Calculated properties

Formula; Space group; System; Method; Remark; Result; lab value
Ba2HgMoO6; Fm-3m; -; PBEsol; -; energy of formation -2.13 eV per atom; -
rhombohedral GaP (gallium(III) phosphide); R-3m, #166; shear strain of +3% between the [11-20] and [1-100] directions; PBE0@PBE; -; theoretical band gap 1.90 eV; unstrained GaP (phase not stated): band gap 2.26 eV (indirect, approximate)
rhombohedral S4Se4Sn3W; R3m, #160; -; PBEsol; -; energy of formation -0.36 eV per atom; -
Ga2AsSb; P3m1; -; r2SCAN; -; theoretical band gap 0.00 eV; GaAs0.5Sb0.5 (alloy, F-43m): band gap 0.81 eV
monoclinic AgMnSe4SnZn; C2, #5; ↑↑ spin arrangement; PBEsol; -; "density of states within about 0.4 eV of the Fermi level 0.210 states/eV per atom; spin polarisation near the Fermi level -15.86 %; largest spin moment on one atom 3.811 μB"; -
CuCa2GaTe4; I-42m; -; PBEsol; -; mean electron mass 0.16 electron masses; -
tetragonal XeF2 (xenon difluoride); I4/mmm, #139; -; LDA; doubtful: it includes the strain energy of another functional's geometry; energy of formation -0.81 eV per atom; formation enthalpy -39.2 kcal/mol (solid, 298 K)
tetragonal Au2CuTe4Ti; I-42m, #121; -; PET-MAD-S 1.6 (machine-learned potential); -; "shear modulus (Hill average) 4.29 GPa; Young's modulus (Hill average) 12.57 GPa; elastic constant C11 62.73 GPa; elastic constant C12 61.10 GPa; elastic constant C13 53.40 GPa; elastic constant C33 64.24 GPa"; -
monoclinic MoNbTa4; C2/m, #12; in the unit cell of NbW4Mo; LDA; -; density of states within about 0.2 eV of the Fermi level 0.985 states/eV per atom; -
tetragonal Bi2O2Te (bismuth oxytelluride); I4/mmm, #139; shear strain of +4.5% between the [100] and [001] directions; r2SCAN; -; theoretical band gap 0.15 eV; -
monoclinic S2Se2VZr; C2/m, #12; -; r²SCAN+rVV10; -; "density of states within about 0.2 eV of the Fermi level 0.365 states/eV per atom; spin polarisation near the Fermi level 79.39 %; largest spin moment on one atom 1.354 μB"; -
SrTaNO2; Ima2; -; HSE06; -; volume 13.1 Å³ per atom; -
tetragonal SbOBr (antimony oxybromide); P4/nmm, #129; +4.5% (001) biaxial strain; rev-vdW-DF2; -; "energy relative to the unstrained cell 34.69 meV/atom; mean in-plane stress, positive in tension 5.878 GPa"; -
In9SnBi2; P4/mmm; -; LDA; -; density of states within about 0.4 eV of the Fermi level 0.495 states/eV per atom; -
triclinic C6H10Br2HgN2S4; P-1, #2; at a pressure of 1.5 GPa; PET-MAD-S 1.6+D3(BJ) (machine-learned potential); -; volume 12.7 Å³ per atom; C6H10Br2HgN2S4 (P-1) at ambient pressure: volume 14.02 Å³/atom (293 K, diffraction)
tetragonal AgFe2In3; P4/mmm, #123; -; r2SCAN; doubtful: it includes the strain energy of another functional's geometry; energy of formation 0.27 eV per atom; -
Pb2SSe; R3m; -; rVV10; -; "density 7.378 g/cm³; mean distance to the nearest neighbour 2.947 Å; lattice constant a 4.233 Å; lattice constant c 22.87 Å; mean distance from the Pb site to its 3 nearest neighbours 2.947 Å"; -
pyrochlore bismuth iridate; -; +0.75% (111) biaxial strain; WC; -; "density of states within about 0.4 eV of the Fermi level 0.342 states/eV per atom; energy relative to the unstrained cell 1.318 meV/atom; mean in-plane stress, positive in tension 2.505 GPa"; -
rhombohedral Co4Mn3Pt; R3m, #160; -; PBEsol; doubtful; "lattice constant a 2.521 Å; lattice constant c 48.52 Å; density 11.11 g/cm³; mean distance to the nearest neighbour 2.422 Å"; -
tetragonal LiNaRaS4Sn; I-4, #82; in the unit cell of NaLiRaSnSe4; r2SCAN; -; theoretical smallest direct gap 2.870 eV; -
rhombohedral Ag6Si; R-3m, #166; -; SevenNet-l3i5 (machine-learned potential); without LO-TO splitting; top optical phonon 148 cm⁻¹; -
Rb2AgRhCl6; Fm-3m; -; PET-OMAD-S (machine-learned potential); -; volume 24.6 Å³ per atom; -
Au2MoO4; Fd-3m; -; SevenNet-l3i5 (machine-learned potential); without LO-TO splitting; top optical phonon 797 cm⁻¹; -
trigonal CoCu2Pt2; P-3m1, #164; -; OFR2; -; "density of states within about 0.2 eV of the Fermi level 0.758 states/eV per atom; spin polarisation near the Fermi level -52.14 %; largest spin moment on one atom 1.901 μB"; -